compound & space group & case & expt. & functional & result \\
\hline
HgCN₂ & P2₁/c, #14 & at 4 GPa & - & r2SCAN+rVV10 & longest distance from Hg to its first shell of neighbours 2.096 Å; change in volume -9.362 % \\
YMn₂Ga₂ & P4/nmm, #129 & - & - & SevenNet-0 (machine-learned potential) & shear modulus (Hill average) 11.50 GPa; Young's modulus (Hill average) 31.95 GPa; elastic constant C11 55.92 GPa; elastic constant C12 45.64 GPa; elastic constant C13 43.88 GPa; elastic constant C33 52.72 GPa \\
W₇Co₆ & R3̄m, #166 & - & - & hybrid DFT (HSE06) & theoretical band gap 0.00 eV \\
TiGeO4 & P-4m2 & on the lattice of HfGeO4 & - & SCAN & mean electron effective mass 0.33 electron masses \\
Ni2Au3CuSn6 & P-31m & +1% biaxial strain in the (0001) plane, other dimensions held & - & DFT (r2SCAN) & mean distance to the nearest neighbour 2.658 Å; shortest distance from Au to its first shell of neighbours 2.659 Å; longest distance from Au to its first shell of neighbours 2.897 Å \\
K₂Zn₂STeSe & Cm, #8 & at the lattice parameters of K₂Cd₂STeSe & - & DFT (PBEsol) & hole mass (harmonic mean over directions) 0.484 m_e \\
Sc2Cu9Ga & P4/mmm & on the lattice of Sc2Co9Ga & - & MACE-MPA-0 (machine-learned potential) & bulk modulus 189 GPa \\
Rb₂NaCoH₆ & P3̄m1, #164 & - & - & hybrid DFT (HSE06) & volume 16.8 Å³ per atom \\
V₈Ni & I4/mmm, #139 & - & - & MACE-MPA-0 (machine-learned potential) & volume 13.1 Å³ per atom \\
LaYCu₂O₄ & P3̄m1, #164 & - & - & GAM & shear modulus (Hill average) 30.91 GPa; Young's modulus (Hill average) 83.96 GPa; elastic constant C11 150.6 GPa; elastic constant C12 58.64 GPa; elastic constant C13 67.22 GPa \\
Y5P4Sb & R-3m & - & - & SevenNet-l3i5 (machine-learned potential) & volume 24.2 Å³ per atom \\
Li3TaO4 & Pmn21 & at 2.5 GPa & Li3TaO4 (alloy, Fm-3m) at ambient pressure: band gap 4.65 eV & DFT (r2SCAN) & theoretical band gap 4.37 eV \\